Calculated properties

We ran an estimate of Ce³⁺'s light (PBEsol ΔSCF and a learned potential's force constants, scaled to measurement) on AlYO3 (#62) and found that its estimated Ce³⁺ 5d→4f emission energy is 3.94 eV.
We ran an estimate of Ce³⁺'s light (r²SCAN+U ΔSCF and a learned potential's force constants, scaled to measurement) on GdNa3I2Br4 (#14) and found that its estimated Ce³⁺ 5d→4f emission energy is 3.25 eV.
We ran an estimate of Ce³⁺'s light (r²SCAN+U ΔSCF and a learned potential's force constants, scaled to measurement) on Cs2CaF4 (I4/mmm) and found that its estimated Ce³⁺ 5d→4f emission energy is 3.72 eV.
We ran an estimate of Ce³⁺'s light (PBEsol ΔSCF and a learned potential's force constants, scaled to measurement) on Ga2Sr3N4 (#15) and found that its estimated Ce³⁺ 5d→4f emission energy is 2.01 eV.
When SrSeO3 (#62) is calculated with an estimate of Ce³⁺'s light (PBEsol ΔSCF and a learned potential's force constants, scaled to measurement), the estimated Ce³⁺ 5d→4f emission energy is 3.36 eV.
We ran an estimate of Ce³⁺'s light (PBEsol ΔSCF and a learned potential's force constants, scaled to measurement) on pyrochlore Zr2La2O7 and found that its estimated Ce³⁺ 5d→4f emission energy is 3.36 eV.
When Nb2Ba2O7 (#12) is calculated with an estimate of Ce³⁺'s light (r²SCAN+U ΔSCF and a learned potential's force constants, scaled to measurement), the estimated Ce³⁺ 5d→4f emission energy is 3.04 eV.
We ran an estimate of Ce³⁺'s light (r²SCAN+U ΔSCF and a learned potential's force constants, scaled to measurement) on Sr2P2Se6 (#14) and found that its estimated Ce³⁺ 5d→4f emission energy is 2.63 eV.
When yavapaiite-type BaHfP2O8 is calculated with an estimate of Ce³⁺'s light (r²SCAN+U ΔSCF and a learned potential's force constants, scaled to measurement), the estimated Ce³⁺ 5d→4f emission energy is 4.11 eV.
We ran an estimate of Ce³⁺'s light (PBEsol ΔSCF and a learned potential's force constants, scaled to measurement) on langasite-type TaGa3Sr3Si2O14 and found that its estimated Ce³⁺ 5d→4f emission energy is 3.43 eV.
We ran an estimate of Ce³⁺'s light (PBEsol ΔSCF and a learned potential's force constants, scaled to measurement) on SrHgSiS4 (Ama2) and found that its estimated Ce³⁺ 5d→4f emission energy is 2.93 eV.
We ran an estimate of Ce³⁺'s light (r²SCAN+U ΔSCF and a learned potential's force constants, scaled to measurement) on SrB2O4 (#60) and found that its estimated Ce³⁺ 5d→4f emission energy is 3.86 eV.
When La4Sr3O9 (#9) is calculated with an estimate of Ce³⁺'s light (PBEsol ΔSCF and a learned potential's force constants, scaled to measurement), the estimated Ce³⁺ 5d→4f emission energy is 2.28 eV.
We ran an estimate of Ce³⁺'s light (r²SCAN+U ΔSCF and a learned potential's force constants, scaled to measurement) on Hf7Sr2O16 (#148) and found that its estimated Ce³⁺ 5d→4f emission energy is 3.10 eV.
We ran an estimate of Ce³⁺'s light (PBEsol ΔSCF and a learned potential's force constants, scaled to measurement) on OsSr2H6 (#225) and found that its estimated Ce³⁺ 5d→4f emission energy is 3.02 eV.
We ran an estimate of Ce³⁺'s light (PBEsol ΔSCF and a learned potential's force constants, scaled to measurement) on YSeF (#194) and found that its estimated Ce³⁺ 5d→4f emission energy is 2.33 eV.
We ran an estimate of Ce³⁺'s light (r²SCAN+U ΔSCF and a learned potential's force constants, scaled to measurement) on GdNaCs2Br6 (#225) and found that its estimated Ce³⁺ 5d→4f emission energy is 3.37 eV.
When calcite LuBO3 is calculated with an estimate of Ce³⁺'s light (PBEsol ΔSCF and a learned potential's force constants, scaled to measurement), the estimated Ce³⁺ 5d→4f emission energy is 3.61 eV.
When MgSrP3O2N5 (#14) is calculated with an estimate of Ce³⁺'s light (r²SCAN+U ΔSCF and a learned potential's force constants, scaled to measurement), the estimated Ce³⁺ 5d→4f emission energy is 3.54 eV.
When scheelite-type BaMoO4 (I41/a) is calculated with an estimate of Ce³⁺'s light (r²SCAN+U ΔSCF and a learned potential's force constants, scaled to measurement), the estimated Ce³⁺ 5d→4f emission energy is 3.18 eV.
When N-melilite (Y2Si3O3N4) is calculated with an estimate of Ce³⁺'s light (PBEsol ΔSCF and a learned potential's force constants, scaled to measurement), the estimated Ce³⁺ 5d→4f emission energy is 2.64 eV.
We ran an estimate of Ce³⁺'s light (PBEsol ΔSCF and a learned potential's force constants, scaled to measurement) on Sr3Sc4O9 (R3) (site: Sr1) and found that its estimated Ce³⁺ 5d→4f emission energy is 2.11 eV.
We ran an estimate of Ce³⁺'s light (r²SCAN+U ΔSCF and a learned potential's force constants, scaled to measurement) on La2SiO4CN2 (#14) and found that its estimated Ce³⁺ 5d→4f emission energy is 3.60 eV.
When Ga2SrS4 (#70) is calculated with an estimate of Ce³⁺'s light (r²SCAN+U ΔSCF and a learned potential's force constants, scaled to measurement), the estimated Ce³⁺ 5d→4f emission energy is 2.88 eV.
When KNa2GdBr6 (R3) is calculated with an estimate of Ce³⁺'s light (PBEsol ΔSCF and a learned potential's force constants, scaled to measurement), the estimated Ce³⁺ 5d→4f emission energy is 3.52 eV.
We ran an estimate of Ce³⁺'s light (r²SCAN+U ΔSCF and a learned potential's force constants, scaled to measurement) on LiSrAlF6 (P-31c) and found that its estimated Ce³⁺ 5d→4f emission energy is 4.29 eV.
When CsGdSiS4 (P212121) is calculated with an estimate of Ce³⁺'s light (r²SCAN+U ΔSCF and a learned potential's force constants, scaled to measurement), the estimated Ce³⁺ 5d→4f emission energy is 2.67 eV.
We ran an estimate of Ce³⁺'s light (r²SCAN+U ΔSCF and a learned potential's force constants, scaled to measurement) on ZnBaSiO4 (#173) and found that its estimated Ce³⁺ 5d→4f emission energy is 3.60 eV.
We ran an estimate of Ce³⁺'s light (r²SCAN+U ΔSCF and a learned potential's force constants, scaled to measurement) on Sr2PoO (#129) and found that its estimated Ce³⁺ 5d→4f emission energy is 2.24 eV.
When Gd2Si2O7 (P-1) is calculated with an estimate of Ce³⁺'s light (r²SCAN+U ΔSCF and a learned potential's force constants, scaled to measurement), the estimated Ce³⁺ 5d→4f emission energy is 3.30 eV.